According to GFN1-xTB (tight binding), SiSn [No. 160] has an average volume per atom of 27.5 Å3/atom.
At the r²SCAN level, Ni shows an average volume per atom of 10.5 Å3/atom. In the lab, it shows a volume of 10.94 Å³/atom (293 K, diffraction).
According to r²SCAN, HfTaNb$_{2}$C$_{4}$ [No. 65] has a D(E) averaged from about 0.2 eV below to about 0.2 eV above E$_{F}$ of 0.311 states/eV per atom.
According to GFN1-xTB (tight binding), SnSi$_{5}$Ge$_{6}$ [No. 8] (-2.4% [100] uniaxial strain) (remark: doubtful: the gap is so narrow that the bands may be inverted) has a directional harmonic mean hole mass ⟨1/m$_{h}$*⟩⁻¹ of 0.313 m₀.